Calculated properties

* CdI2-type HfSe2, -1.5% uniaxial strain along [11-20], other dimensions held: CAM-B3LYP calculated smallest direct gap 4.660 eV [experiment: unstrained HfSe2 (1T, P-3m1): smallest direct gap = 2.02 eV (reflectivity)]
* trigonal HfSeTe in P3m1, No. 156, +3% biaxial strain in the (0001) plane: optB88-vdW calculated smallest direct gap 0.916 eV
* rhombohedral Li4CuBr5 (lithium copper bromide) in R3m, No. 160: TASK calculated smallest direct gap 2.937 eV
* monoclinic InSbS3 in C2/m, No. 12, +1% biaxial strain in the (100) plane, other dimensions held: HSE06+D3(BJ) calculated smallest direct gap 1.835 eV, energy relative to the unstrained cell 1.931 meV/atom, mean in-plane stress, positive in tension 1.299 GPa
* tetragonal GeSi2 in I4_1/amd, No. 141, +1.6% biaxial strain in the (001) plane: GGA-PBEsol calculated smallest direct gap 0.151 eV
* cubic Cs2NaInH6 (cesium sodium indium hydride) in Fm-3m, No. 225, at 4.5 GPa: GW (G₀W₀@HSE06) calculated smallest direct gap 4.162 eV
* orthorhombic HfPb2GeO8 in Cmm2, No. 35, on the lattice of HfSn2GeO8: HSE calculated smallest direct gap 2.555 eV
* trigonal InAl5As3Sb3 in P3m1, No. 156, -1% biaxial strain in the (11-20) plane: HSE calculated smallest direct gap 1.050 eV, energy relative to the unstrained cell 2.196 meV/atom, mean in-plane stress, positive in tension -1.312 GPa
* Ba2AuP in Fm-3m: GGA-PBEsol calculated smallest direct gap 0.774 eV
* Ca4TaNbN6 in C2: HSE calculated smallest direct gap 2.705 eV, hole mass (harmonic mean over directions) 0.550 m_e, shear modulus (Hill average) 56.98 GPa, Young's modulus (Hill average) 148.5 GPa, Poisson's ratio (Hill average) 0.304, longitudinal speed of sound in a polycrystal 6.563 km/s
* tetragonal LiO (lithium oxide) in P4_2/mnm, No. 136, at 10 GPa: r²SCAN calculated smallest direct gap 4.008 eV [experiment: LiO (P63/mmc) at ambient pressure: optical gap = 3.0 eV (powder, 295 K, UV/Vis diffuse reflectance)]
* tetragonal Cs3Ag2I (cesium silver iodide) in P4/mmm, No. 123: r²SCAN calculated smallest direct gap 1.188 eV
* cubic pyrochlore Ca2Ta2O7, at 5 GPa: WC+SOC calculated smallest direct gap 2.312 eV
* orthorhombic ordered Mg0.5Zn0.5O in Pmmn, No. 59, at 4 GPa: PBEsol+D3(BJ) calculated smallest direct gap 3.058 eV [experiment: Mg0.5Zn0.5O (alloy, P63mc): band gap = 4.5 eV (film)]
* rhombohedral CsSnP (cesium tin phosphide) in R3m, No. 160: GW (G₀W₀@PBE) calculated smallest direct gap 0.911 eV
* trigonal ordered GaSe0.5S0.5 in P3m1, No. 156, +0.5% uniaxial strain along [1-100]: rVV10 calculated smallest direct gap 0.642 eV
* zircon-type YVO4, +1.5% uniaxial strain along [001]: TASK calculated smallest direct gap 3.738 eV [experiment: unstrained YVO4 (I41/amd): band gap = 3.7 eV (host lattice of activated phosphor)]
* hexagonal Mg3BN3, -0.5% biaxial strain in the (11-20) plane: r²SCAN calculated smallest direct gap 1.762 eV
* orthorhombic Ba3SnS4 (barium tin sulfide) in Pmm2, No. 25, at 8 GPa: HSE calculated smallest direct gap 1.784 eV
* rhombohedral ordered CdS0.25Se0.75 in R3m, No. 160: HSE calculated smallest direct gap 1.526 eV
* cubic NbIrSi (niobium iridium silicide) in F-43m, No. 216: rSCAN calculated smallest direct gap 1.240 eV
* Ca3N2 in P-3m1: TPSSh calculated smallest direct gap 2.535 eV [experiment: Ca3N2 (α, anti-bixbyite, Ia-3): band gap = 1.55 eV]
* GaAl2N3 in P3m1: r2SCAN0 calculated smallest direct gap 5.408 eV [experiment: GaAl2N3 (alloy, P63mc): band gap = 4.87 eV (film, optical transmittance and reflectance)]
* Zn3SSe2 in I-4m2, +0.8% biaxial strain in the (001) plane: B3LYP calculated smallest direct gap 2.869 eV